Calculated properties

Crystal & Symmetry & Case & Theory & Remark & Result & expt. \\
\hline
WPbO$_{5}$ & Amm2, #38 & - & PBEsol & - & ρ 7.429 g/cc; mean NN distance 1.935 Å; unit-cell parameter a 3.815 Å; unit-cell parameter b 3.787 Å; unit-cell edge length c 14.57 Å; average of the 5 shortest interatomic distances from the Pb site 2.152 Å & - \\
TiSi$_{3}$O$_{8}$ & P3m1, #156 & - & PBE & - & ρ 1.893 g/cc; mean NN distance 1.636 Å; unit-cell parameter a 5.404 Å; unit-cell edge length c 9.019 Å; average of the 4 shortest interatomic distances from the Ti site 1.791 Å & - \\
NbTaSe$_{5}$ & Cmcm, #63 & - & PBE & - & ρ 3.954 g/cc; mean NN distance 2.451 Å; unit-cell parameter a 9.672 Å; unit-cell parameter b 11.98 Å; unit-cell edge length c 9.692 Å; average of the 2 shortest interatomic distances from the Se site 2.474 Å & - \\
TaMoS$_{4}$ & P$\bar{6}$m2, #187 & - & PBE+D3(BJ) & - & ρ 6.216 g/cc; mean NN distance 2.434 Å; unit-cell parameter a 3.228 Å; unit-cell edge length c 11.99 Å; average of the 6 shortest interatomic distances from the Ta site 2.452 Å & - \\
NbFePb$_{2}$O$_{6}$ & Pmm2, #25 & opposite spins on successive (100) layers & PBEsol & - & ρ 8.361 g/cc; mean NN distance 2.003 Å & PbNb0.5Fe0.5O3 (alloy, rhombohedral perovskite, R3m): density = 8.47 g/cm³ (ceramic, 298 K, X-ray density, X-ray diffraction) \\
B3Al4NAs6 & R3m & - & r2SCAN & - & ρ 4.177 g/cc; mean NN distance 2.105 Å; unit-cell parameter a 3.617 Å; unit-cell edge length c 63.58 Å; average distance from the B site to its first coordination shell 2.092 Å & - \\
Al$_{6}$Pt$_{3}$Rh & P3m1, #156 & - & PBEsol & - & ρ 8.995 g/cc; mean NN distance 2.509 Å; unit-cell parameter a 4.178 Å; unit-cell edge length c 10.38 Å; average of the 11 shortest interatomic distances from the Rh site 2.660 Å & - \\
Al$_{2}$AsN & P$\bar{4}$m2, #115 & - & r2SCAN & - & ρ 3.803 g/cc; mean NN distance 2.088 Å; unit-cell parameter a 3.533 Å; unit-cell edge length c 4.999 Å; average of the 4 shortest interatomic distances from the N site 1.996 Å & - \\
W$_{2}$S$_{3}$Se & P$\bar{6}$m2, #187 & ordered, space group P$\bar{6}$m2, 20% unlike pairs & PBE+D3(BJ) & - & ρ 8.349 g/cc; mean NN distance 2.430 Å; unit-cell parameter a 3.184 Å; unit-cell edge length c 24.59 Å & - \\
2H-gallium phosphide & - & - & PBE & - & ρ 4.002 g/cc; mean NN distance 2.382 Å; unit-cell parameter a 3.884 Å; unit-cell edge length c 6.397 Å; average of the 4 shortest interatomic distances from the Ga site 2.385 Å & GaP (F-43m): density = 4.13 g/cm³ (theoretical density); GaP (P63mc): a = 3.839, c = 6.34 Å (nanostructure, powder X-ray diffraction) \\
La$_{2}$ScBiO$_{6}$ & Fm-3m & - & PBEsol & - & ρ 6.905 g/cc; mean NN distance 2.227 Å; unit-cell parameter a 8.452 Å; average of the 6 shortest interatomic distances from the Bi site 2.215 Å & - \\
Nd2CuO4 & Fmmm & - & PBEsol & - & ρ 7.928 g/cc; mean NN distance 2.062 Å; unit-cell parameter a 5.244 Å; unit-cell parameter b 5.253 Å; unit-cell edge length c 12.65 Å; average of the 4 shortest interatomic distances from the Cu site 1.856 Å & Nd2CuO4 (tetragonal, I4/mmm): density = 7.3 g/cm³ \\
TaZnYSrO$_{6}$ & F$\bar{4}$3m, #216 & - & PBE & - & ρ 6.707 g/cc; mean NN distance 2.149 Å; unit-cell parameter a 8.009 Å; average of the 12 shortest interatomic distances from the Y site 2.832 Å & - \\
W4S3Te5 & P3m1 & - & rVV10 & - & ρ 8.761 g/cc; mean NN distance 2.615 Å; unit-cell parameter a 3.445 Å; average of the 6 shortest interatomic distances from the W site 2.651 Å & - \\
spinel manganese gallate & - & uniaxial strain ∥ [110]: -3% & PBEsol & - & ρ 5.783 g/cc; mean NN distance 1.993 Å; distance from manganese to the closest atom in its first coordination shell 2.005 Å; maximum first-shell bond length around manganese 2.011 Å; mean lateral strain ε$_{lat}$ 0.988 % & - \\
Sr2GeVO6 & P-3m1 & - & PBEsol & - & ρ 5.229 g/cc; mean NN distance 2.075 Å; unit-cell parameter a 5.471 Å; unit-cell edge length c 4.837 Å; average of the 6 shortest interatomic distances from the V site 1.933 Å & - \\
titanium carbide & P6$_{3}$mc, #186 & - & PBEsol & - & ρ 4.315 g/cc; mean NN distance 2.023 Å; unit-cell parameter a 3.528 Å; unit-cell edge length c 8.549 Å; average of the 4 shortest interatomic distances from the Ti site 2.066 Å & TiC (face centered cubic, Fm-3m): density = 4.92 g/cm³ \\
Zn$_{3}$BeS$_{4}$ & P3m1, #156 & - & PBEsol & - & ρ 3.846 g/cc; mean NN distance 2.236 Å; unit-cell parameter a 3.693 Å; unit-cell edge length c 12.19 Å; average of the 4 shortest interatomic distances from the S site 2.271 Å & - \\
cubic perovskite PbSnO3 & Pm-3m & - & PBE & doubtful & ρ 8.838 g/cc; mean NN distance 2.234 Å; average of the 6 shortest interatomic distances from the Sn site 2.063 Å & PbSnO3 (phase not stated): density = 8.1 g/cm³ \\
RuW & P4/mmm, #123 & - & PBE & - & ρ 15.78 g/cc; mean NN distance 2.757 Å; unit-cell parameter a 2.791 Å; unit-cell edge length c 3.851 Å; average of the 14 shortest interatomic distances from the W site 2.923 Å & - \\
Zr$_{4}$LiAlC$_{2}$ & P-6m2 & - & PBE & - & ρ 4.811 g/cc; mean NN distance 2.512 Å; unit-cell parameter a 3.310 Å; unit-cell edge length c 15.39 Å; average of the 12 shortest interatomic distances from the Li site 3.342 Å & - \\
Mg$_{2}$STe & R3m, #160 & - & PBEsol & - & ρ 3.140 g/cc; mean NN distance 2.535 Å; unit-cell parameter a 4.256 Å; unit-cell edge length c 21.07 Å; average of the 4 shortest interatomic distances from the Mg site 2.624 Å & - \\
PbHgMgSe$_{3}$ & P$\bar{6}$, #174 & - & PBE & - & ρ 6.749 g/cc; mean NN distance 2.829 Å; unit-cell parameter a 7.293 Å; unit-cell edge length c 3.573 Å; average of the 6 shortest interatomic distances from the Mg site 2.777 Å & - \\
rutile tin dioxide & P4$_{2}$/mnm, #136 & at p = 4 GPa & PBEsol & - & ρ 6.954 g/cc; mean NN distance 2.050 Å; average of the 4 shortest interatomic distances from the Sn site 2.057 Å & SnO2 (tetragonal, P42/mnm) at ambient pressure: density = 6950 kg/m³ (293 K) \\